Calculated properties

## face-centered tetragonal indium metal, under 3 GPa
PET-OMAD-S (machine-learned potential) results
V/N: 24 A^3/atom
lab value: In (I4/mmm) at ambient pressure: volume 26.14 Å³/atom (diffraction)

## cubic lead hafnium oxide in #221
PBE+U results
V/N: 14 A^3/atom
lab value: PbHfO3 (Pbam): volume 14.10 Å³/atom (100 K, diffraction)

## BaCd4La in #216
PET-OMAD-S (machine-learned potential) results
V/N: 27 A^3/atom

## Na3PaF8 in I4/mmm, -1.2% uniaxial strain along [001]
r²SCAN results
V/N: 13 A^3/atom
lab value: unstrained Na3PaF8 (I4/mmm): volume 13.38 Å³/atom (100 K, diffraction)

## WC-type molybdenum mononitride, uniaxial strain ∥ [1-100]: +2%
PET-MAD-S 1.6 (machine-learned potential) results
V/N: 10 A^3/atom
lab value: unstrained MoN (P63mc): volume 10.01 Å³/atom (diffraction)

## Pb3SnTi2O9 in #25
GGA-PBE results
V/N: 15 A^3/atom

## MgCd2S2Se in P3m1
MACE-MPA-0 (machine-learned potential) results
V/N: 27 A^3/atom

## B5P3AsSb in #160
r²SCAN results
V/N: 13 A^3/atom

## Cs2ZnSeSO6 in #166, -0.5% biaxial strain parallel to (0001)
DFT-LDA results
V/N: 16 A^3/atom

## BaSr2Ti3O9 in #123, -1.6% biaxial strain parallel to (001)
rigid-ion Morse (force field) results
V/N: 12 A^3/atom

## half-Heusler yttrium platinum bismuth
r²SCAN results
V/N: 25 A^3/atom

## CoFe2Ni in #65
EAM (force field) results
V/N: 11 A^3/atom

## ceria (CeO2) in Fm-3m
DFT-LDA results
V/N: 13 A^3/atom
lab value: volume 13.19 Å³/atom (295 K, diffraction)

## Fe3Co2 in #12
EAM (force field) results
V/N: 11 A^3/atom

## Co2Pt3Ni in #12, -0.5% biaxial strain parallel to (001)
GGA-PBEsol results
V/N: 13 A^3/atom

## lithium orthotitanate (Li4TiO4) in #63
GGA-PBEsol results
V/N: 10 A^3/atom